DFT-r2SCAN run on A15 Ti3Ir (space group Pm-3n), +2% uniaxial strain along [001] finished: atomic volume = 15.6 Å³/atom [experimental value: unstrained Ti3Ir (Pm-3n): volume 15.64 Å³/atom (diffraction)]
BEEF-vdW run on WRu8 (space group I4/mmm) finished: density of states N(E) averaged over approximately E_F ± 0.2 eV = 1.169 states/eV per atom
r2SCAN+D3(BJ)-ATM run on monoclinic C10H10F4N2Zn (space group P2_1/c, monoclinic) finished: hole effective mass m_h* harmonically averaged over directions = 3.558 m₀
DFT-HSE06 run on cubic BiZr (space group P2_13, cubic) finished: bulk modulus = 102 GPa
EAM (force field) run on L12 AgPt3, uniaxial strain ∥ [111]: +2.25% finished: strain energy = 4.819 meV/atom, uniaxial stress (tension positive) = 4.319 GPa
DFT-r2SCAN run on monoclinic Zn2Hg2S3Te (space group Cm, monoclinic) finished: photon energy at which the absorption coefficient reaches 10 μm⁻¹ = 2.218 eV, R(589 nm) = 25.83 %, index of refraction at 589 nm = 3.008, extinction coefficient at 589 nm = 0.398, index of refraction at 193 nm = 1.967, extinction coefficient at 193 nm = 1.833
DFT-r2SCAN run on K2ZrTaN6 (space group I4/mmm) finished: density of states N(E) averaged over approximately E_F ± 0.4 eV = 1.001 states/eV per atom
DFT-r2SCAN run on orthorhombic Mo2Nb4Si3Ge (space group Amm2, orthorhombic) finished: lattice parameter a = 3.546 angstrom, cell length b = 9.366 angstrom, cell parameter along the c axis = 9.361 angstrom, ρ = 7.696 g cm⁻³, average nearest-neighbor distance = 2.525 angstrom
SevenNet-0 (machine-learned potential) run on tetragonal AlNi12Sb3 (space group P4/mmm, tetragonal), with the lattice vectors of Ni12AlAs3 finished: G_VRH = 75.21 GPa, isotropic Young's modulus in the Voigt–Reuss–Hill (VRH) scheme = 207.5 GPa, elastic constant C11 = 360.9 GPa, elastic constant C12 = 254.0 GPa, elastic constant C13 = 248.0 GPa, elastic constant C33 = 357.0 GPa
rVV10 run on rhombohedral CH6F6N3As (space group R-3m, rhombohedral), at 4.5 GPa finished: lowest zone-center optical phonon frequency (negative if imaginary) = 84.90 cm^-1
DFT-PBEsol run on tetragonal FeNi3 (space group I4/mmm, tetragonal) finished: bulk modulus = 224 GPa
DFT-PBEsol run on Sc6PtTe2 (space group P-62m) finished: elastic constant C33 = 120.0 GPa, elastic constant C44 = 56.61 GPa, Hill-averaged Poisson ratio = 0.332, longitudinal sound velocity v_l (polycrystalline) = 4.492 km/s, shear sound speed (polycrystalline) = 2.252 km/s, Θ_D (elastic) = 270.6 K
rev-vdW-DF2 run on trigonal Ge2S3Te (space group P3m1, trigonal) finished: density of states N(E) averaged over approximately E_F ± 0.2 eV = 0.363 states/eV per atom
DD-r2SCANH run on CO2 (space group Pbcn) finished: computed energy gap = 12.03 eV
DFT-r2SCAN run on orthorhombic Al3NiPt2Zr2Hf (space group Imm2, orthorhombic) (remark: doubtful: the cells may differ in a second way, such as a distortion that only some of them made, so their differences needn't come from the stated change) finished: energy per atom referenced to the Amm2 atomic arrangement = -6.769 meV/atom
DFT-HSE06 run on trigonal HfTiScN (space group P-3m1, trigonal) finished: bulk modulus = 130 GPa
DD-RSH-CAM run on vacancy-ordered double perovskite Cs2TeI6 finished: computed lowest direct band-gap energy E_dir = 2.758 eV
SCAN+rVV10 run on tetragonal AlYBaO4 (space group I4mm, tetragonal) finished: hole effective mass m_h* harmonically averaged over directions = 1.332 m₀
DFT-PBEsol run on orthorhombic RuNb3 (space group Cmcm, orthorhombic) finished: computed energy gap = 0.00 eV
DFT-r2SCAN run on monoclinic CdGeP2 (space group Cm, monoclinic) (remark: doubtful: it includes the strain energy of another functional's geometry) finished: ΔH_f = 0.01 eV atom⁻¹ [experimental value: CdGeP2 (I-42d): formation enthalpy -97.2 kJ/mol, or -0.252 eV/atom]
DFT-PBEsol run on orthorhombic MnB4 (space group Immm, orthorhombic), spin spiral with a rotation angle of 120° finished: magnetization M = 0.00 μB per atom
PET-OMat-S (machine-learned potential) run on rhombohedral Al2Co2Ti (space group R3m, rhombohedral), uniaxial strain ∥ [0001]: -2% finished: strain energy = 3.042 meV/atom, uniaxial stress (tension positive) = -3.616 GPa
r2SCAN+rVV10 run on orthorhombic Au2Pd3Ti (space group Cmmm, orthorhombic) finished: density of states N(E) averaged over approximately E_F ± 0.2 eV = 0.445 states/eV per atom
DFT-PBEsol run on trigonal Ga2ScLuO6 (space group P-3, trigonal) finished: hole effective mass m_h* harmonically averaged over directions = 1.552 m₀